First-principles data

We ran GGA-PBEsol on Ti3Fe2Co2Sn (R-3m, #166) and found that its calculated energy gap is 0.00 eV. When NaZnP (P213, #198) is calculated with HSEsol, the calculated energy gap is 1.94 eV. We ran rVV10 on ICl7 (P1, #1) and found that its calculated energy gap is 1.35 eV. We ran r²SCAN on Sr2CuPtO5 (Cmmm, #65) and found that its calculated energy gap is 0.00 eV. We ran r²SCAN on NaRuF6 (R-3, #148) and found that its calculated energy gap is 2.15 eV. We ran GW (G₀W₀@HSE06) on HgSc2Se4 (Fd-3m) (start: HSE06) and found that its calculated energy gap is 1.07 eV. When CuPN2 (I-42d) is calculated with r²SCAN, the calculated energy gap is 2.13 eV. When CsMnPd3As2 (Pnma) is calculated with r2SCAN+rVV10, the calculated energy gap is 0.00 eV. When SrCuSF (Cmcm) is calculated with HSE, the calculated energy gap is 2.16 eV. When SrCuSF (P4/nmm) is measured, the band gap is 3.1 eV. We ran HSE on Na2PtH3 (P4/mmm, #123) and found that its calculated energy gap is 1.62 eV. When Li2MgSnSe4 (Pc, #7) is calculated with HSE, the calculated energy gap is 2.88 eV. Measurements on Li2MgSnSe4 (orthorhombic) find a band gap of 2.62 eV. When CsCo4S4 (Cmmm, #65) is calculated with r²SCAN, the calculated energy gap is 0.00 eV. We ran r2SCAN+U on Na2TiO3 (C2/m, #12) and found that its calculated energy gap is 3.85 eV. We ran r²SCAN on Pd2Sb (Pnma, #62) and found that its calculated energy gap is 0.00 eV. When Sr2MgGe2O7 melilite is calculated with HSE, the calculated energy gap is 5.46 eV. When Cs4Co4O9 (P1) is calculated with r2SCAN+U, the calculated energy gap is 1.28 eV. We ran HSE on CsK3F4 (I-43m) and found that its calculated energy gap is 7.68 eV. We ran HSE on SiO2 (silica) (I-42d, #122) and found that its calculated energy gap is 7.71 eV. As measured, SiO2 (phase not stated) has a band gap of 9.0 eV (300 K). When HgZnPo2 (I-42d) is calculated with HSE, the calculated energy gap is 0.00 eV. When Pb2LaSbO6 (R3, #146) is calculated with HSE, the calculated energy gap is 4.07 eV. When NaBeSb (P63/mmc, #194) is calculated with GGA-PBE, the calculated energy gap is 0.91 eV. When rock salt sodium bromide is calculated with r2SCAN0, the calculated energy gap is 6.57 eV. Experimentally, it has a band gap of 7.1 eV. We ran DD-RSH-CAM with spin-orbit coupling on ordered Rb0.25K0.75Cl (Im-3m, #229) and found that its calculated energy gap is 8.65 eV. When Cu4TiS4 (I-42m, #121) is calculated with HSE06 with spin-orbit coupling, the calculated energy gap is 2.46 eV. We ran HSE on NaAuS2 (P4/mbm) and found that its calculated energy gap is 1.64 eV. When RbLa3O4F2 (P-3m1, #164) is calculated with r2SCAN+rVV10, the calculated energy gap is 3.84 eV. When NbVS2 (Pnnm, #58) is calculated with r²SCAN, the calculated energy gap is 0.00 eV. When MoCl2 (molybdenum(II) chloride) (C2/m, #12) is calculated with r2SCAN+U+rVV10, the calculated energy gap is 3.49 eV. We ran HSE on Cs4Ag2Te3 (I-4, #82) and found that its calculated energy gap is 2.14 eV. We ran HSE on Ba(N3)Cl (P21/m, #11) and found that its calculated energy gap is 5.34 eV. When LiAlS2 (lithium aluminum disulfide) (Pna21, #33) is calculated with HSE, the calculated energy gap is 5.31 eV. We ran GGA-PBE on MnCl3 (Fddd) and found that its calculated energy gap is 1.06 eV.